First-principles data

With PBE0, we obtain for the thallium telluride Tl2Te3 (Cc) a calculated least direct gap of 1.86 eV. Measurements on Tl2Te3 (C2/c) find a band gap of 0.7 eV (single crystal, conductivity and Hall effect).

With HSE06+D3, we obtain for erlichmanite (OsS2) a calculated least direct gap of 1.47 eV.

With HSE06, corrected for spin-orbit coupling, we obtain for spinel WAg2O4 a calculated least direct gap of 3.28 eV. When it is measured, the band gap is 3.21 eV (powder, diffuse reflectance).

Calculations on paraelectric SbSI (Pnma) (on the r2SCAN+rVV10 structure) with HSE06 with spin-orbit coupling yield a calculated least direct gap of 2.16 eV. In the lab, it shows a smallest direct gap of 1.88 eV (paraelectric, along c, 298 K, E parallel to c, absorption edge).

Calculations on the calcium zinc nitride CaZn2N2 (P-3m1) (geometry: r2SCAN) with B3LYP yield a calculated least direct gap of 2.33 eV. Experimentally, CaZn2N2 (P-3m1) has a band gap of 1.8 eV (trigonal P-3m1, powder, 300 K, diffuse reflectance).

Calculations on claudetite (As2O3) (r2SCAN+rVV10 optimized structure) with G0W0 from PBE yield a calculated least direct gap of 5.88 eV. Measurements on it find a band gap of 4.0 eV (monoclinic).

With PBE0, we obtain for the tantalum chloride TaCl5 (C2/m) a calculated least direct gap of 4.92 eV.

Calculations on RbH3Se2O6 (P212121) (geometry: r2SCAN) with DD-r2SCANH with spin-orbit coupling yield a calculated least direct gap of 7.72 eV. In the lab, it shows an optical gap of 4.84 eV (single crystal, 293 K, optical absorption edge).

With PBE0, we obtain for antifluorite K2O a calculated least direct gap of 4.32 eV.

With HSEsol, we obtain for GaInO3 II a calculated least direct gap of 3.65 eV. Experiment gives GaInO3 (β-Ga2O3 type, C2/m) a band gap of 3.3 eV (approximate).

With HSE06, we obtain for Li3BO3 (P21/c) a calculated least direct gap of 7.24 eV.

Calculations on Cs2KMnF6 (Fm-3m) with revPBE yield a calculated least direct gap of 0.50 eV.

With B3LYP, we obtain for Ca4LaO(BO3)3 (Cm) a calculated least direct gap of 6.27 eV.

With G0W0 from r2SCAN, we obtain for zinc-blende BeSe (geometry: r2SCAN) a calculated least direct gap of 6.14 eV. In the lab, BeSe (F-43m) shows a smallest direct gap of 5.5 eV (zincblende, direct gap at zone centre).

With HSE06, we obtain for YbKSiS4 (P21) (geometry: r2SCAN) a calculated least direct gap of 2.03 eV.

Calculations on Cs2In2Te6O16 (P-1) with B3LYP yield a calculated least direct gap of 4.77 eV.

Calculations on PbVO3Cl (Pnma) (on the r2SCAN+rVV10 structure) with r2SCANh yield a calculated least direct gap of 3.12 eV. In the lab, it shows a band gap of 2.25 eV (powder, diffuse reflectance).

Calculations on SrSn2Se4 (Fdd2) (on the r2SCAN+rVV10 structure) with PBE0 (remark: it relaxed far from the starting structure) yield a calculated least direct gap of 2.55 eV.

Calculations on CuP2 (P21/c) (on the r2SCAN structure) with HSE06 with spin-orbit coupling yield a calculated least direct gap of 1.56 eV.

Calculations on rock-salt SrO (Fm-3m) (geometry: r2SCAN) with PBE0 yield a calculated least direct gap of 5.63 eV. In experiments on it, the smallest direct gap is 5.79 eV (NaCl type, single crystal, 2 K, direct gap at X point).

With PBE0, we obtain for In2Li2GeS6 (Cc) (geometry: r2SCAN) a calculated least direct gap of 3.83 eV. As measured, it has a band gap of 3.45 eV.

Calculations on P2Se5 (P21/c) (r2SCAN+rVV10 optimized structure) with r2SCAN0 yield a calculated least direct gap of 2.82 eV.

With G0W0 from r2SCAN, plus r2SCAN's shift by spin-orbit coupling, we obtain for the cesium yttrium mercury selenide CsYHgSe3 (Cmcm) (r2SCAN+rVV10 optimized structure) a calculated least direct gap of 2.74 eV. When it is measured, the band gap is 2.54 eV (orthorhombic, single crystal, (001) face, measured on (001) crystal face).

Calculations on RbSc(SeO3)2 (P63mc) with PBE+D3 yield a calculated least direct gap of 4.19 eV. Experimentally, it has an optical gap of 4.9 eV (298 K, UV-vis diffuse reflectance).

Calculations on Bi2CdS4 (C2/m) (on the r2SCAN+rVV10 structure) with G0W0 from HSE06 yield a calculated least direct gap of 2.29 eV.

Calculations on the lithium copper titanium sulfide LiCu3TiS4 (P-43m) (geometry: r2SCAN) with CAM-B3LYP yield a calculated least direct gap of 5.83 eV.

Calculations on AgAsSe2 (R-3m) (geometry: r2SCAN) with HSE06 with spin-orbit coupling yield a calculated least direct gap of 1.21 eV. Experiment gives AgAsSe2 (rocksalt (B1), Fm-3m) a band gap of 0.9 eV.

Calculations on YAH (AlYO3) with r2SCANh yield a calculated least direct gap of 5.60 eV.

With revPBE, we obtain for the aluminum iodide AlI3 (P21/c) (remark: it relaxed far from the starting structure) a calculated least direct gap of 3.35 eV.

With vdW-DF2, we obtain for CaB4O7 (P21/c) a calculated least direct gap of 5.41 eV.

With HSE06+D3, we obtain for the iridium sulfide IrS2 (Pnma) a calculated least direct gap of 1.49 eV. In experiments on it, the optical gap is 0.9 eV (298 K).

With LAK, we obtain for CuBa2TeO6 (C2/m) (geometry: r2SCAN) a calculated least direct gap of 1.58 eV.